With r2SCAN+rVV10, we obtain for Pt₃TiSb₅ (space group P2₁) a mean atomic volume of 23 Å³/atom. With HSE06, we obtain for Ni₅Cm₄Hf₅Ge₄As₂F₁₀ (space group R3m) a mean atomic volume of 15 Å³/atom. Calculations on Bi₄AlIn₃ (space group P4̄3m) with PBEsol yield a mean atomic volume of 36 Å³/atom. Calculations on Ga₅Ge₂Bi (space group Pm) with r2SCAN yield a mean atomic volume of 23 Å³/atom. Calculations on TiCaP₂O₆ (space group P1) with r2SCAN+U yield a mean atomic volume of 14 Å³/atom. With r2SCAN+rVV10, we obtain for Y2Rh3AuHg2 (space group Pm) a mean atomic volume of 18 Å³/atom. Calculations on InGaV2O6 (space group C2/m) with HSE06 yield a mean atomic volume of 11 Å³/atom. Calculations on Tl₄O₄C (space group P2₁/m) with r2SCAN yield a mean atomic volume of 20 Å³/atom. With r2SCAN+rVV10, we obtain for SnInBSe₅ (space group P1̄) a mean atomic volume of 25 Å³/atom. With vdW-DF-cx, we obtain for KSbTeSe (space group P2₁/m) a mean atomic volume of 33 Å³/atom. Calculations on Tl₂Ge₂S₅ (space group C2/c) with r2SCAN yield a mean atomic volume of 27 Å³/atom. In the lab, Tl2Ge2S5 (C2/c) shows a volume of 26.24 Å³/atom (diffraction). With r2SCAN, we obtain for Li3MnGe4As2 (space group Pmmn) a mean atomic volume of 20 Å³/atom. With r2SCAN+rVV10, we obtain for ScHfC₂N₅ (space group P2₁/m) a mean atomic volume of 11 Å³/atom. With r2SCAN, we obtain for Sr₅GeP₂ (space group Pnma) a mean atomic volume of 32 Å³/atom. With r2SCAN, we obtain for Lu₂CaSrO₅ (space group P2₁/m) a mean atomic volume of 14 Å³/atom. Calculations on MgCoPt2 (space group P4/mmm) with PBEsol yield a mean atomic volume of 14 Å³/atom. Calculations on CuInO₅As (space group Pnnm) with r2SCAN+rVV10 yield a mean atomic volume of 14 Å³/atom. With r2SCAN+rVV10, we obtain for ScIn3S6 (space group C2/m) (no spin) a mean atomic volume of 23 Å³/atom. Calculations on YMo2Mn (space group P4/nmm) with r2SCAN yield a mean atomic volume of 19 Å³/atom. Calculations on BN (space group Pbam) with HSE06+D3 yield a mean atomic volume of 6 Å³/atom. Experimentally, BN (F-43m) has a volume of 5.91 Å³/atom (diffraction). With r2SCAN+rVV10, we obtain for Zn₃Hg₂O₅ (space group Pc) a mean atomic volume of 13 Å³/atom. With r2SCAN, we obtain for NbRhSrKO₆ (space group Fdd2) a mean atomic volume of 12 Å³/atom. With r2SCAN, we obtain for TiZrGe₂N₅ (space group P2₁/m) a mean atomic volume of 12 Å³/atom. With r2SCAN+U, we obtain for FeNi₂F₇ (space group P2₁2₁2) a mean atomic volume of 11 Å³/atom.